DFT results

crystal & symmetry & system & method & remark & top zone-centre optical mode [cm^-1] & expt. \\
\hline
Hf2Ti2O & P-3m1 & on the lattice of Hf2Zr2O & GGA-PBEsol & without LO-TO splitting & 379 & - \\
TiFeCoGa & No. 216 & - & GGA-PBEsol & without LO-TO splitting & 279 & - \\
Zr$_3$Pt$_4$Sb$_4$ & No. 121 & - & PET-OMAD-S (machine-learned potential) & without LO-TO splitting & 222 & - \\
ε-InSe & P-6m2 & at 4 GPa & r2SCAN+D3(BJ) & without LO-TO splitting & 246 & InSe (P-6m2) at ambient pressure: highest zone-centre phonon = 226 cm⁻¹ (Raman scattering) \\
CsKScBiTe$_4$ & No. 10 & - & r2SCAN+D3(BJ) & without LO-TO splitting & 209 & - \\
Ca4Bi6O13 & Amm2 & at 10 GPa & GGA-PBEsol & without LO-TO splitting & 690 & - \\
SrSnSSe & No. 123 & at the lattice parameters of SrPbSSe & GGA-PBEsol & without LO-TO splitting & 200 & - \\
PdAu$_2$Sn$_4$ & No. 166 & +3% uniaxial strain parallel to [0001] & PET-MAD-S 1.6 (machine-learned potential) & without LO-TO splitting & 162 & - \\